{"formula": "ThCu2Ge2", "sg": "I4/mmm, #139", "xc": "r²SCAN", "volume [Å³/atom]": 17.5}
{"formula": "ordered Mg0.5Zn0.5S", "sg": "P-4m2, #115", "xc": "GGA-PBE", "volume [Å³/atom]": 21.6}
{"formula": "Zr2Rh4AlSb", "sg": "R-3m", "case": "-2% biaxial strain in the (0001) plane", "xc": "MACE-MPA-0 (machine-learned potential)", "volume [Å³/atom]": 16.5}
{"formula": "TiNbAlC", "sg": "P-3m1, #164", "xc": "PET-MAD-S 1.6 (machine-learned potential)", "volume [Å³/atom]": 14.2}
{"formula": "AlInGa2O6", "sg": "R3", "xc": "DFT-LDA", "volume [Å³/atom]": 10.0}
{"formula": "TiGe2O6", "sg": "C2", "case": "+0.75% biaxial strain in the (001) plane", "xc": "WC", "volume [Å³/atom]": 14.6}
{"formula": "YAlN2", "sg": "R-3m, #166", "xc": "GGA-PBEsol", "volume [Å³/atom]": 11.4}
{"formula": "monoclinic sodium nickel dioxide", "case": "biaxially strained by -1.2% in the (001) plane", "xc": "r²SCAN", "volume [Å³/atom]": 9.6, "measured": "unstrained NaNiO2 (C2/m): volume 9.98 Å³/atom (diffraction)"}
{"formula": "BaAl2ZrO6", "sg": "R32", "case": "at 4 GPa", "xc": "rigid-ion Morse (force field)", "volume [Å³/atom]": 10.7}
{"formula": "AlB5P6", "sg": "Amm2, #38", "xc": "GFN1-xTB (tight binding)", "volume [Å³/atom]": 17.6}
{"formula": "In4NPAs2", "sg": "Pm", "xc": "GFN1-xTB (tight binding)", "volume [Å³/atom]": 24.3}
{"formula": "InGa3Sb4", "sg": "Pm", "case": "-3% uniaxial strain along [001]", "xc": "GGA-PBE", "volume [Å³/atom]": 31.1}
{"formula": "In3PSb2", "sg": "I4/mmm, #139", "xc": "PET-OMAD-S (machine-learned potential)", "volume [Å³/atom]": 25.2}
{"formula": "γ-germanium(II) telluride", "sg": "Pnma, #62", "case": "biaxially strained by -1% in the (001) plane", "xc": "rev-vdW-DF2", "volume [Å³/atom]": 26.5, "measured": "unstrained GeTe (Fm-3m): volume 26.81 Å³/atom (diffraction)"}
{"formula": "RuSe2", "sg": "Pnnm", "case": "-1.6% uniaxial strain along [010]", "xc": "CHGNet 0.3.0 (machine-learned potential)", "volume [Å³/atom]": 18.9, "measured": "unstrained RuSe2 (Pa-3): volume 17.42 Å³/atom (diffraction)"}
{"formula": "GaAlPSb", "sg": "P3m1", "xc": "r²SCAN", "volume [Å³/atom]": 24.7}